Simulation summary

A Y atom (bonded to 15 C, and to O of the surface) of intact adsorbed YCp3 on (101) surface of α-cristobalite SiO2 with a single-silanol density of 4.9 nm⁻² (0.61 nm⁻² coverage) was studied in r2SCAN+rVV10, where its Y-C bond length (min) equals 2.67 Å, its largest bonded Y–C distance equals 2.78 Å, its Y–O(surf) bond length equals 2.48 Å and its height along the surface normal, measured from the adsorbate-free slab's topmost heavy atom equals 2.4 Å.

Within DFT (r2SCAN), a free-standing (100) nanofilm (thickness 1.02 nm) of Al3Sc in Pm-3m (5 atomic layers thick, Al-terminated top and bottom, top side covered with 6 ordered N adatoms per nm², current in the [011] direction at 300 K) (remark: not checked against measurements) is found to have a ballistic Landauer conductance per width of 5.41 G₀/nm, a specific ballistic conductance Gb/A of 0.411 ×10¹⁵ S/m², a Sharvin conductance per unit area relative to the bulk value of 0.718, a ratio of electrical conductivity to that of the bulk for a common constant relaxation time of 0.547 and a ballistic conductance relative to the clean film along the same crystal direction of 0.780.

Within transition-state theory on rev-vdW-DF2//r2SCAN+rVV10, the reaction OH* + triazole → C2H2N3* + H2O (triazole = 1,2,4-triazole) on a-HfO2 with a surface OH coverage of 6.7 per nm² (1.19 nm² supercell, gas pressure 10 Pa) (remark: this method missed its lab check on sticking probabilities; a lower path may exist; one patch of a glass that a learned potential made) is found to have an Arrhenius activation energy Ea with the adsorbed state as initial state, T = 250 °C of 0.54 eV, a log10 of the surface reaction rate constant relative to the adsorbed state, k in s⁻¹, T = 250 °C of 7.6 and a log10 of the reaction probability per surface collision at 250 °C of -0.3.

Within optB88-vdW//rev-vdW-DF2, AlB2-type ZrB2 in P6/mmm (remark: not checked against measurements) is found to have a formation energy of -1.01 eV/atom. As measured, it has a formation enthalpy of -279 kJ/mol (298 K, calorimetry).

Within transition-state theory on rev-vdW-DF2//r2SCAN+rVV10, RuO4 adsorbed on a full inhibitor layer of 2,2,6,6-tetramethyl-3,5-heptanedione (enol) (bound by Hthd → C11H19O2* + ½ H2; 1.9 per nm²), less one molecule per cell, on clean ruthenium (0001) surface (1.57 nm² supercell, gas pressure 10 Pa) (remark: not checked against measurements; the adsorbed precursor has a lower state, perhaps behind a barrier; with estimated vibrations) is found to have a log10 of the equilibrium site occupancy (fraction of sites) by the intact molecule at 250 °C, neglecting reactions of 0.0.

layered hexagonal phase of GaN with an yttrium cation fraction of 16.7%, constrained to stay flat (in-plane lattice fixed to that of wurtzite (0001) at +1% biaxial strain, one Ga40Y8N48 special quasirandom structure) was studied in DFT-PBEsol (remark: not checked against measurements), where its lattice constant a equals 3.320 Å and its cell parameter c equals 5.000 Å.

a free pair of neutral aluminum and zirconium atoms (spin-polarized (unrestricted), lowest state found) was studied in scalar-relativistic r2SCAN, where its S² expectation value at an internuclear distance of 1.1 Å equals 3.82, its S² expectation value at an internuclear distance of 1.2 Å equals 0.77, its S² expectation value at an internuclear distance of 1.3 Å equals 0.77, its S² expectation value at an internuclear distance of 1.4 Å equals 0.77, its S² expectation value at an internuclear distance of 1.5 Å equals 0.77 and its S² expectation value at an internuclear distance of 1.6 Å equals 0.77.

Within HSE06 ΔSCF, an O atom (bonded to 1 Si at 1.67 Å and 1 Hf at 1.92 Å with an angle of 137°; bonded to the added Hf; 2.4 Å into the amorphous SiO2 from the interface) at interstitial Hf (charge -2; 1.1 Å into the amorphous SiO2 from the interface) in a stack of monoclinic HfO2(001) on amorphous SiO2 (remark: atoms' shifts narrowly missed their lab check; one small model of the interface; includes a wider rearrangement of the stack; atoms move off their sites; includes this model's interface dipole) is found to have a ΔBE of O 1s (reference: mean line inside monoclinic HfO2, defect absent) of -1.65 eV.

Within r2SCAN-D4/SMD//B3LYP-D4 with no outer waters, the aqueous conversion of [NbO(O2)2(H2O)2]⁻ (roughly pentagonal bipyramidal, singlet, ligand bound by 4 O) to [Nb(O2)2(OH)2(H2O)]⁻ (pentagonal bipyramidal, singlet, ligand bound by 4 O) (balanced by liquid water; ligand, in any protonation state: peroxide) (remark: not checked against measurements) is found to have a standard free energy change ΔG° at 25 °C of -13.5 kJ mol⁻¹.

Within PBEsol + Boltzmann transport with a constant mean free path, B19 MoRh in Pmma (r2SCAN structure, axes b < a < c) (remark: the same calculation in r2SCAN missed its lab check; the lattice has imaginary phonons at 295 K in one or more functionals) is found to have an ordinary low-field Hall coefficient RH for B ∥ a at 295 K (negative for electrons) of 1.76 ×10⁻¹⁰ m³/C, a 295 K ordinary Hall coeff. (low field, B along b, − for electrons, + for holes) of 1.91 ×10⁻¹⁰ m³/C, a low-field ordinary RH (295 K, H ∥ c) of 0.701 ×10⁻¹⁰ m³/C and an orientation-averaged normal Hall coefficient at 295 K (low field, negative for n-type conduction) of 1.46 ×10⁻¹⁰ m³/C.

A Bi_{C} center in 4H-SiC in P63mc (Wyckoff 2b site, 4-fold coordinated by Si, mean neighbour distance 1.88 Å) was studied in DD-RSH-CAM (remark: this charge state isn't settled), where its Bi–Si nearest-neighbour bond length for charge +2 equals 2.36 Å, its Bi off-site displacement, q = +2 equals 0.04 Å, its Bi–Si nearest-neighbour bond length for charge 0 equals 2.36 Å and its Bi off-site displacement, q = 0 equals 0.03 Å.

Within rev-vdW-DF2, the band of the N-H stretch of weakly hydrogen-bonded NH bonded to three Al (2 modes per cell) at the reacting site before the step N-H* + SiMe3(NMe2) → N-SiMe3* + HNMe2 on AlN(10-10) slab with a single H adsorbed on every top-layer N and a single NH2 on every top-layer Al (0.9 nm² surface cell) is found to have a mean bond length ⟨r⟩ of the stretching bonds of 1.040 Å.

Within ωB97M-V//ωB97X-D3(BJ), gaseous CuCp(NH3) (name: ammine(cyclopentadienyl)copper) (remark: not checked against measurements) is found to have a vertical IP of 6.85 eV and an adiabatic ionization energy (AIE) of 6.73 eV.

a slab model of the monoclinic ZrO2 (-111) surface (P21/c, free-standing, 5 cation layers) (surface loading of 4 HF for every 44 Å² of each face) was studied in r2SCAN+rVV10 (remark: not checked against measurements), where its expansion (+) or contraction (−) of the 1–2 cation layer spacing relative to bulk (numbering starts at the outermost layer, both faces averaged) equals 0.9 % and its expansion (+) or contraction (−) of the 2–3 cation layer spacing relative to bulk (numbering starts at the outermost layer, both faces averaged) equals 0.5 %.

The reaction Hf(OiPr)4 → C12H27HfO4* + H* (by C-H scission; Hf(OiPr)4 = tetraisopropoxohafnium) on bare C54-phase TiSi2(001) (1.57 nm² supercell, gas pressure 10 Pa) was studied in transition-state theory on r2SCAN+rVV10 (remark: this method missed its lab check on sticking probabilities; includes a rearrangement of the surface; the slab has a lower form; with estimated vibrations), where its Arrhenius activation energy Ea with the adsorbed state as initial state, T = 250 °C equals 0.94 eV, its log10 of the first-order pre-exponential factor for reaction of the adsorbed species in s⁻¹ at 250 °C equals 12.1 and its log10 of the surface reaction rate constant relative to the adsorbed state, k in s⁻¹, T = 250 °C equals 3.0.

Within r2SCAN+rVV10, Se-site Te in free-standing InSe single layer (remark: a lower bound, as the guest's own compounds aren't counted; not checked against measurements) is found to have an E_f(q = 0), In-rich, μ_Te = μ(solid Te) of -0.70 eV and an E_f(q = 0), Se-rich, μ_Te = μ(solid Te) of 0.50 eV.